## TlYOSe (Pmm2)
DFT (PBEsol) results
theoretical energy gap: 0.45 eV

## TiZrBr$_{2}$, freestanding sheet, two stacked monolayers, same orientation, bromine over hollow sites
PBE+D3(BJ) results
length of lattice vector a: 3.339 Å
average nearest-neighbour interatomic distance: 2.686 Å
geometric thickness (center to center of the outermost atoms): 15.41 Å
centre-to-centre interlayer spacing: 9.348 Å

## ScSbTe$_{3}$, freestanding sheet, bilayer, parallel stacking, Te over Sb
r2SCAN+rVV10 results
remark: doubtful
VBM depth below vacuum: 3.55 eV

## ZrHfGeSiO$_{8}$ (P2), superlattice, 2/2 stacking
r2SCAN meta-GGA results
remark: doubtful
average electron effective mass: 2.91 m0

## LaYH2O4 (P-1), 2 + 2 superlattice
DFT (PBE) results
volume per atom: 12.5 A^3/atom

## Al$_{2}$GaInP$_{4}$ (Pm), superlattice, 1/1 stacking
HSE06@PBE results
theoretical energy gap: 2.06 eV

## AlGaScBP$_{4}$ (Pm), superlattice, 1/1 stacking
r2SCAN meta-GGA results
remark: doubtful
orientationally averaged effective hole mass (harmonic average): 0.819 m0

## rhodochrosite (manganous carbonate) (R$\bar{3}$c)
DFT (PBEsol) results
remark: not the ground state
volume per atom: 10.1 A^3/atom
experiment: volume = 10.29 Å³/atom (295 K, diffraction)

## V$_{2}$WTiO$_{8}$ (P2), superlattice, 2/2 stacking
DFT (PBEsol) results
volume per atom: 10.2 A^3/atom

## NbS2, sheet, two layers, turned 180°, S over a hollow
DFT-LDA results
workfunction: 6.35 eV

## SnVS$_{4}$ (P$\bar{3}$m1)
r2SCAN+rVV10 results
net magnetic moment μ: 0.17 μ_B/atom

## germanium(IV) selenide, freestanding sheet, two monolayers stacked with a 180° twist, selenium above deeper-lying selenium
r2SCAN+D3(BJ) results
VBM depth below vacuum: 5.86 eV

## Y2Au2SnGe (P3m1), 2 + 2 superlattice
r2SCAN meta-GGA results
formation energy per atom: -0.91 eV per atom

## Ga$_{2}$InScO$_{6}$ (P$\bar{6}$m2), superlattice, 2/2 stacking
WC results
orientationally averaged effective hole mass (harmonic average): 2.620 m0

## indium(II) sulfide, freestanding sheet, bilayer, 180° twist, S on top of S
MS2 results
CBM depth below vacuum: 4.51 eV

## PdNi (P$\bar{3}$m1), superlattice, 4/4 stacking
PET-OMat-S (machine-learned potential) results
volume per atom: 13.3 A^3/atom

## WSSe, freestanding sheet, bilayer, 180° twist, S above a hollow site
PBE+D3(BJ) results
remark: doubtful
VBM depth below vacuum: 4.33 eV

## SrBaCl$_{4}$ (Pmmn), superlattice, 2/2 stacking
DFT (PBE) results
Hill shear modulus: 12.08 GPa
VRH Young's modulus: 32.18 GPa
Poisson's ratio from the Hill-averaged bulk and shear moduli: 0.332
longitudinal wave velocity of the polycrystalline aggregate: 3.845 km s⁻¹
isotropic aggregate V$_{S}$: 1.928 km s⁻¹
elastic Debye temperature θ$_{D}$: 204.4 K

## Ru$_{4}$NbTaSc$_{2}$ (P4/nmm), superlattice, 2/2 stacking
DFT (PBEsol) results
volume per atom: 15.5 A^3/atom

## Ti$_{2}$ZrHfGe$_{4}$ (Pmm2), superlattice, 2/2 stacking
PET-MAD-S 1.6 (machine-learned potential) results
formation energy per atom: -0.49 eV per atom

## HfTiSi2 (Pmc21), 1 + 1 superlattice
r2SCAN meta-GGA results
volume per atom: 15.9 A^3/atom

## CuRh (R-3m), 1 + 1 superlattice
DFT (PBE) results
remark: doubtful
electronic DOS in a window of about ±0.4 eV centered on the Fermi energy: 1.197 states/eV per atom

## FeCrN$_{2}$ (P3m1)
BLYP results
remark: doubtful: it includes the strain energy of another functional's geometry
formation energy per atom: -0.41 eV per atom

## GaInSSe, freestanding sheet, bilayer, parallel stacking, Se over Ga
revPBE+D3(BJ) results
theoretical energy gap: 1.26 eV